First-principles data

| Compound | Space group | Case | Method | Remark | Computed band-gap energy [eV] | experimental value |
|---|---|---|---|---|---|---|
| BaPbTi2O6 | Pmm2 | - | r2SCAN meta-GGA | - | 2.36 | - |
| Cd3ZnS3Te | P3m1 | uniaxial strain ε = +2% along [11-20] | HSE06 hybrid DFT | - | 0.59 | - |
| Pb8S5SeTe2 | P2/m | - | r2SCAN50 | - | 2.49 | - |
| Cu3Ag6In2 | C2/m | on the lattice of Au3Ag6In2 | r2SCAN+rVV10 | - | 0.00 | - |
| CaNi2AlSi | I-4m2 | - | HSE06 hybrid DFT | - | 0.00 | - |
| Ag8Al3Ga3 | Pm | ordered Pm structure with 29% unlike-atom pairs | HSE12s | - | 0.00 | - |
| Ba2Cu2Cr2TeS5 | Pm | - | GW (G0W0 from r2SCAN) | - | 1.13 | - |
| CaOsCoC2 | I-4m2 | - | DFT-LDA | - | 0.00 | - |
| As2SeOBr2 | Pm | - | DD-r2SCANH | - | 2.36 | - |
| C16H48Ge4Al2P2 | P-1 | - | BLYP+D3(BJ) | - | 3.97 | - |
| NiTe2 | P63/mmc | - | HSE06 hybrid DFT | - | 0.00 | NiTe2 (P-3m1): band gap = 0 eV (a metal, no gap) |
| NbTa2Pt2Al4 | C222 | pressurized to 4 GPa | SG4 | - | 0.00 | - |
| Bi | Pnma | at 2 GPa | DFT-LDA | - | 0.00 | Bi (phase not stated): band gap = 0.8 eV (monolayer, planar honeycomb bonded to SiC(0001), topologically nontrivial gap) |
| Na5NpO6 | C2/m | +2.25% (100) biaxial strain | SOGGA11 | - | 1.38 | - |
| C2H4N2Se2 | P21/c | - | HSE06+D3 | - | 2.64 | - |
| TaAsS | Immm | - | HSE06 hybrid DFT | - | 0.00 | - |
| LaCu3P2 | P-3m1 | - | HSE06 hybrid DFT | - | 0.00 | - |
| C7BrF4N | Pna21 | - | revM11 | - | 9.48 | - |
| Sr4ZnCdSi4O2S12 | P-4 | +1% uniaxial strain along [100] | optPBE-vdW | - | 3.18 | - |
| YSc2S3 | P-3m1 | - | SCAN+rVV10 | - | 0.00 | - |
| Hf2TiPd2Ni2Sb4 | Pm | - | HSE06 hybrid DFT | - | 0.00 | - |
| V2Mn4GeSi | P4/mmm | P4/mmm order with 100% unlike pairs | PBEsol+DMFT | - | 0.00 | - |
| Hf9Ni11 | I4/m | pressurized to 6 GPa | HSE12s | - | 0.00 | - |
| NaAuC2 | P4/mmm | - | HSE06 hybrid DFT | - | 2.02 | - |
| Ti2ZrMoS8 | P2/m | fixed Ti2ZrMoSe8 cell | HSE06 hybrid DFT | - | 0.00 | - |
| HfZrSbAs | P-3m1 | - | HSE06 hybrid DFT | - | 0.00 | - |
| Ta4ZnSnC2 | P-6m2 | fixed Ta4ZnGaC2 cell | vdW-DF | - | 0.00 | - |
| In3Ga2BSb6 | P3m1 | +1% (11-20) biaxial strain | AM05 | - | 0.00 | - |
| 8H-SiC | P63mc | - | evGW0@r2SCAN | - | 2.65 | band gap = 2.86 eV (8H, indirect, exciton gap) |
| wurtzite LiBr | P63mc | at 4.5 GPa | DFT (PBEsol) | - | 5.19 | LiBr (Fm-3m) at ambient pressure: band gap = 7.6 eV |
| Ta5Al | Cmmm | uniaxial strain ε = +1.5% along [010] | r2SCAN-L | - | 0.00 | - |
| Pb3ZnTaNbO9 | P3m1 | - | DD-PBE0 | doubtful: the step to a band edge, which was taken from another method's bands, may not hold here | 4.37 | - |